{"compound": "BaMgTi2O6", "space_group": "No. 160", "method": "SevenNet-l3i5+D3(BJ) (machine-learned potential)", "formation energy [eV per atom]": -2.92}
{"compound": "CdInAlO4", "space_group": "No. 74", "method": "DFT-PBE", "formation energy [eV per atom]": -1.87}
{"compound": "HfCo2", "space_group": "No. 227", "measured": "formation enthalpy = -118.2 kJ/mol (298 K, direct synthesis calorimetry)", "method": "DFT-PBEsol", "formation energy [eV per atom]": -0.41}
{"compound": "Cs2SeBr6", "space_group": "No. 225", "method": "PBE+D3(BJ)", "formation energy [eV per atom]": -1.22}
{"compound": "Mg10AlBi", "space_group": "No. 5", "method": "SevenNet-0 (machine-learned potential)", "formation energy [eV per atom]": -0.01}
{"compound": "Sc2Mo2MnGe3", "space_group": "Ibam", "method": "DFT-PBE", "formation energy [eV per atom]": -0.40}
{"compound": "InNaO", "space_group": "P4/mmm", "method": "DFT-PBEsol", "formation energy [eV per atom]": -0.95}
{"compound": "As2YB3N6", "space_group": "No. 156", "method": "DFT (LDA)", "remark": "doubtful: it includes the strain energy of another functional's geometry", "formation energy [eV per atom]": -0.20}